First-principles data

compound & space group & case & measured & theory & result \\
\hline
δ-HfN & - & - & HfN (Fm-3m): plasma energy 8.09 eV (film, 295 K, Drude-Lorentz fit to published optical spectra) & r²SCAN & plasma energy 9.3 eV; root mean square Fermi speed 1.14 ×10⁶ m/s; coupling weighted logarithmic mean phonon energy 22 meV; coupling weighted root mean square phonon energy 35 meV; lambda times mean square phonon energy 1200 meV²; phonon energy below which half of lambda lies 17 meV \\
BeSnAsP & Cc & p-type transport & - & HSE06+SOC & Seebeck coefficient at 900 K (doping 1e+18 per cm³) 596 μV/K; Seebeck coefficient at 900 K (doping 1e+19 per cm³) 401 μV/K; Seebeck coefficient at 900 K (doping 1e+20 per cm³) 225 μV/K; Seebeck coefficient at 900 K (doping 1e+21 per cm³) 98 μV/K \\